When Cs3AgO2 [Ibam] is calculated with MS0, the computed energy gap is 1.87 eV.
When chalcopyrite ZnGeAs2 is calculated with r2SCAN+D3(BJ), the computed minimum vertical band gap is 0.700 eV. Measurements on it find a band gap of 1.16 eV (thermal gap, extrapolated to 0 K, conductivity).
When TiAs2O6Br2 [P-3] is calculated with HSE06+D3(BJ) (remark: doubtful), the reciprocal of the direction-averaged inverse hole effective mass is 2.522 mₑ.
When D03 Fe3Ge (uniaxial [111] strain of +2.4%, laterally clamped) is calculated with BEEF-vdW, the density of electronic states g(E) within roughly 0.2 eV on either side of the Fermi level is 0.869 states/eV per atom, the ⟨v_F⟩ is 3.257 10⁵ m/s, the spin polarisation near the Fermi level is -31.85 %, the largest on-site spin moment is 2.544 Bohr magnetons, the total energy per atom referenced to zero strain is 6.316 meV per atom and the longitudinal stress in uniaxial tension (+) or compression (−) is 6.811 GPa. In experiments on unstrained Fe3Ge (Pm-3m), the ordered moment is 2.2 μB (for Fe, by magnetisation measurements).
When TiPd7 [Fm-3m] (under biaxial strain of -1.5% in the (001) plane) is calculated with HISS, the density of electronic states g(E) within roughly 0.2 eV on either side of the Fermi level is 0.483 states/eV per atom, the total energy per atom referenced to zero strain is 4.587 meV per atom and the mean in-plane normal stress in the tension-positive convention is -3.199 GPa.
When ScPtC2 [P4/nmm] is calculated with optB88-vdW, the density of electronic states g(E) within roughly 0.2 eV on either side of the Fermi level is 0.313 states/eV per atom.
We ran HLE16 on BaHOBr [P63mc] and found that its computed minimum vertical band gap is 6.540 eV.
We ran r2SCAN meta-GGA on GeHfO3 [R3m] and found that its reciprocal of the direction-averaged inverse hole effective mass is 1.480 mₑ, its Hill shear modulus is 50.57 GPa, its aggregate Young's modulus Y (VRH) is 134.7 GPa, its elastic tensor component C11 is 264.7 GPa and its elastic tensor component C12 is 149.4 GPa.